Simulation summary

At the r2SCAN+D3(BJ) level, BiS$_3$Sb$_3$ (R$\bar{3}$m, No. 166) (+1% biaxial strain in the (0001) plane) shows a density of states within about 0.4 eV of the Fermi energy of 0.088 states/eV per atom, a strain energy per atom of 1.542 meV/atom and a mean biaxial stress (tension positive) of 0.893 GPa.
According to r2SCAN+rVV10, Al$_3$N$_7$Y$_4$ (R3m, No. 160) has a directionally averaged hole effective mass (harmonic mean) of 0.475 m0.
According to N12, AlCd$_5$Ir$_6$ (Immm, No. 71) has a density of states within about 0.4 eV of the Fermi energy of 0.859 states/eV per atom.
According to PBEsol+DMFT, AuFeGa$_2$Rh$_4$ (P4/mmm, No. 123) (+1.5% biaxial strain in the (001) plane) has a long-time d-shell moment in the paramagnet (maximum over sites) of 2.917 μB and a largest instantaneous d-electron local moment of 3.064 μB.
According to RPA@r2SCAN, F$_6$NiRh (P312, No. 149) has a formation energy per atom of -1.67 eV atom⁻¹.
At the MEAM (force field) level, CoFe$_2$Mn$_3$ (Cm, No. 8) shows a K$_0$ of 159 GPa.
At the PBEsol+SOC level, inverse Heusler AlCoMn$_2$ (F$\bar{4}$3m, No. 216) (remark: doubtful) shows a largest atomic spin magnetic moment of 2.418 μB and a max. abs. orbital moment on a single atom of 0.034 μB.
At the hybrid DFT (HSE06) level, AuInSc (P$\bar{6}$2m, No. 189) shows an average volume per atom of 20.4 A^3/atom.
According to hybrid DFT (HSE06), SSb$_4$Sc$_5$ (I4/mmm, No. 139) has a density of states within about 0.2 eV of the Fermi energy of 0.208 states/eV per atom.
According to SevenNet-l3i5 (machine-learned potential), Fe4CoGa5 (P4/mmm) (-1% biaxial strain in the (001) plane) has a strain energy per atom of 0.611 meV/atom and a mean biaxial stress (tension positive) of -0.782 GPa.
According to PET-OMAD-S (machine-learned potential), Hf2ZrScNb4 (Cmm2) (Cmm2 order with 67% unlike pairs) has a total energy minus that of the Cmm2 configuration in which 0% of pairs are unlike of 0.065 meV/atom.
At the DFT (r2SCAN) level, YLuO3 (Pnma) (-1.5% biaxial strain in the (100) plane) shows a conduction-band effective mass of 1.47 m0.
According to hybrid DFT (HSE06), AlCu$_5$Ru (R3m, No. 160) has a density of states within about 0.2 eV of the Fermi energy of 0.449 states/eV per atom.
At the AM05 level, CdPb$_2$SnTe$_4$ (Cmme, No. 67) (remark: doubtful: it includes the strain energy of another functional's geometry) shows a formation energy per atom of -0.33 eV atom⁻¹.
According to N12, zinc-blende strontium oxide (F$\bar{4}$3m, No. 216) has an average volume per atom of 21.3 A^3/atom. Measurements on SrO (Fm-3m) find a volume of 14.99 Å³/atom (diffraction).
According to PET-OMat-S+D3(BJ) (machine-learned potential), C$_{20}$H$_{13}$Br$_2$N (P$\bar{1}$, No. 2) has an average volume per atom of 11.7 A^3/atom.
According to optPBE-vdW, hexaiododisilane (R$\bar{3}$, No. 148) has a calculated bandgap energy of 2.64 eV.
According to HSE06+BSE, lanthanum arsenate (I4$_1$/amd, No. 141) (-1% biaxial strain in the (001) plane) (remark: doubtful) has a ground-state direct-exciton binding energy of 0.869 eV and a RI at 589 nm (incl. excitons) of 1.903.
At the PET-OMat-S (machine-learned potential) level, hexagonal PtSn shows an average volume per atom of 20.8 A^3/atom. When it is measured, the volume is 19.91 Å³/atom (diffraction).
At the DFT (PBEsol) level, NbZn$_6$Zr (Cmmm, No. 65) (Cmmm order) shows a formation energy per atom of -0.22 eV atom⁻¹.
At the SCAN level, Sr2MoAgO6 (C2/m) (remark: doubtful: it includes the strain energy of another functional's geometry) shows a formation energy per atom of -2.29 eV atom⁻¹.
According to SCAN+rVV10, Fe3Al (Fm-3m) (+2% biaxial strain in the (111) plane, other dimensions held) (remark: doubtful) has a strain energy per atom of 12.89 meV/atom and a mean biaxial stress (tension positive) of 7.388 GPa.
At the PET-MAD-S 1.6 (machine-learned potential) level, C$_4$H$_7$I$_2$NS$_2$ (Cc, No. 9) (+2.4% uniaxial strain along [010], other dimensions held) shows a strain energy per atom of 0.288 meV/atom and a uniaxial stress (tension positive) of 0.240 GPa.
According to r2SCAN+rVV10, PtTi$_2$Zr (Ama2, No. 40) (on the lattice of Ti2VPt) has a calculated bandgap energy of 0.00 eV.
At the DFT-LDA level, Mn$_2$NiPd (P4/nmm, No. 129) (remark: not the ground state; doubtful: it relaxed to a cell whose proportions differ from the given one's by over 8%) shows a magnetization M of 0.27 μB/atom.
At the PBEsol+DMFT level, ScPdCu3Ni (R3m) shows a long-time d-shell moment in the paramagnet (maximum over sites) of 0.053 μB, a largest instantaneous d-electron local moment of 0.973 μB and a quasiparticle mass enhancement 1/Z of 1.126.
At the DFT (r2SCAN) level, YLuN2 (P-3m1) shows an average volume per atom of 14.0 A^3/atom.
At the GFN1-xTB (tight binding) level, As$_2$B$_5$P$_2$Sb (R3m, No. 160) shows a Voigt–Reuss–Hill shear modulus of 117.9 GPa, an aggregate Young's modulus Y (VRH) of 280.5 GPa, an elastic stiffness constant C$_{11}$ of 322.9 GPa, an elastic stiffness constant C$_{12}$ of 69.56 GPa, an elastic stiffness constant C$_{13}$ of 57.00 GPa and an elastic stiffness constant C$_{33}$ of 343.2 GPa.
According to SG4, Y3Ru2Au (P4/mmm) has a wavenumber of the lowest-lying optical phonon at the Brillouin zone centre (negative if imaginary) of 60.71 cm^-1.
According to MS-PBEl, HfS$_2$Te$_2$W (P3m1, No. 156) has a density of states within about 0.2 eV of the Fermi energy of 0.242 states/eV per atom.
At the rev-vdW-DF2 level, ZrSn2PtSe8 (P2/m) (at 2 GPa) shows an average volume per atom of 23.9 A^3/atom.
At the DFT (PBEsol) level, C$_2$IrU$_2$ (I4/mmm, No. 139) shows a density of states within about 0.2 eV of the Fermi energy of 1.600 states/eV per atom, a near-E$_F$ spin polarization of 53.17 % and a largest atomic spin magnetic moment of 0.571 μB.